Task: estimate the r2SCAN+rVV10 result for Fr2OsCl6 in No. 225.
Answer: Os atomic magnetic moment μ(Os) 1.21 μB and Cl atomic magnetic moment μ(Cl) 0.05 μB

Task: estimate the r2SCAN result for EuPa2O6 in P-3m1.
Answer: Eu atomic magnetic moment μ(Eu) 6.45 μB and Pa atomic magnetic moment μ(Pa) 0.15 μB

Q: What does r2SCAN give for EuZn2As2 in P-3m1?
A: The Eu atomic magnetic moment μ(Eu) is 6.83 μB.
When it is measured, the ordered moment is 7.33 μB (single crystal, for Eu, 4 K, single-crystal neutron diffraction).

Task: estimate the r2SCAN result for Eu2RhCuIn4 in Amm2.
Answer: Rh atomic magnetic moment μ(Rh) -0.11 μB

Task: estimate the r2SCAN+rVV10 result for Sr2GaGeSe5 in Cmc21.
Answer: Ge atomic magnetic moment μ(Ge) 0.04 μB

Q: What does r2SCAN give for Ca8In2Ga in No. 12?
A: The Ga atomic magnetic moment μ(Ga) is -0.11 μB.

Task: estimate the r2SCAN result for Ti3Cu2Zn in P2/m.
Answer: Cu atomic magnetic moment μ(Cu) 0.07 μB

Q: What does r2SCAN give for SrOsO3 in Pnma?
A: The Os atomic magnetic moment μ(Os) is 0.99 μB.

Task: estimate the r2SCAN+U result for Ca2MgCr2O8·2H2O in P-1.
Answer: Cr atomic magnetic moment μ(Cr) 0.77 μB

Task: estimate the r2SCAN+U result for Ni3Cr2O8 in C2221.
Answer: Cr atomic magnetic moment μ(Cr) -0.81 μB

Task: estimate the r2SCAN+rVV10 result for Tl3MgPu2S6 in No. 12.
Answer: Pu atomic magnetic moment μ(Pu) 4.38 μB

Task: estimate the r2SCAN result for Sr4Ce3PaN8 in No. 166.
Answer: Ce atomic magnetic moment μ(Ce) 0.31 μB

Task: estimate the r2SCAN result for Cs2Cd3ScF12 in R-3m.
Answer: Cd atomic magnetic moment μ(Cd) 0.08 μB

Q: What does r2SCAN give for EuMgGa3 in I-4m2?
A: The Eu atomic magnetic moment μ(Eu) is 6.83 μB.

Q: What does r2SCAN give for Fe3Rh2Pd3 in Pmmm?
A: The Rh atomic magnetic moment μ(Rh) is 0.99 μB.

Task: estimate the r2SCAN+U+rVV10 result for TlCu(CO3)(OH) in P63/m.
Answer: Cu atomic magnetic moment μ(Cu) 0.73 μB